First-principles data

compound & symmetry & system & theory & remark & volume [Å³ per atom] & lab value \\
\hline
Ba$_{2}$Cu$_{2}$PSbF$_{2}$ & P4mm & - & GGA-PBEsol & - & 20.6 & - \\
Co$_{3}$AgAl$_{4}$ & P4/mmm & at 1.5 GPa & r²SCAN & - & 12.4 & - \\
ZrNb$_{2}$WC$_{4}$ & R3m & - & PET-OMAD-S (machine-learned potential) & - & 11.2 & - \\
Sr$_{2}$TiRuO$_{6}$ & P4/mmm & P4/mmm order with 33% unlike pairs & PET-OMat-S (machine-learned potential) & - & 12.3 & - \\
Pt$_{4}$Cu$_{3}$Sn & I4/mmm & - & SG4 & - & 14.2 & - \\
AgAl$_{3}$In$_{2}$Se$_{8}$ & P$\bar{4}$ & - & HSE & - & 26.9 & - \\
CrAu5As & P4/mmm & - & PET-OMat-S (machine-learned potential) & not the ground state & 18.9 & - \\
CaLaAuCd & F$\bar{4}$3m & - & GGA-PBEsol & - & 25.9 & - \\
Nb2Mo2CN3 & P3m1 & +1.2% uniaxial strain along [0001] & GGA-PBEsol & - & 10.5 & - \\
Sc$_{5}$Sb & Cmmm & at 0.5 GPa & r²SCAN & - & 23.3 & - \\
BaRuO3 & P21/m & - & HSE & - & 13.7 & BaRuO3 (R-3m): volume = 13.78 Å³/atom (diffraction) \\
LaMn$_{2}$SiN & Cmcm & -0.75% uniaxial strain along [100] & PET-OMat-S (machine-learned potential) & - & 14.7 & - \\
NiAg$_{5}$In$_{4}$ & C2/m & - & PET-OMat-S (machine-learned potential) & - & 21.3 & - \\
Pb$_{2}$CdSnTe$_{4}$ & Cccm & -1.6% uniaxial strain along [100] & r²SCAN & - & 32.2 & - \\
In3Ga4BSb8 & P3m1 & - & r²SCAN & - & 29.9 & - \\
dilithium oxide (Li$_{2}$O) & P4$_{2}$/mnm & - & r²SCAN & - & 9.4 & Li2O (Fm-3m): volume = 8.18 Å³/atom (diffraction) \\
WNiRu$_{3}$ & Cm & - & PET-OMat-S (machine-learned potential) & - & 13.7 & - \\
ZrRuCoAl & F$\bar{4}$3m & - & GGA-PBEsol & - & 14.3 & - \\
Ti$_{2}$Ag & Cmmm & - & GGA-PBEsol & - & 16.4 & - \\
In$_{4}$GaP$_{4}$Bi & R3m & -3% biaxial strain in the (0001) plane & PET-MAD-S 1.6 (machine-learned potential) & - & 25.7 & - \\
Ta$_{6}$W & C2/m & +4.5% biaxial strain in the (010) plane & r²SCAN & - & 18.5 & - \\
Sn4Si3Ge & P3m1 & -1.5% biaxial strain in the (0001) plane & PET-OMAD-S (machine-learned potential) & - & 26.6 & - \\
In$_{5}$SnSb$_{2}$AsTe & P1 & - & MACE-MPA-0 (machine-learned potential) & - & 35.1 & - \\
zinc monosulfide (ZnS) & P3m1 & -1% biaxial strain in the (10-10) plane & PET-OMAD-S (machine-learned potential) & - & 19.0 & unstrained ZnS (10-layer polytype, P63mc): volume = 19.76 Å³/atom (diffraction) \\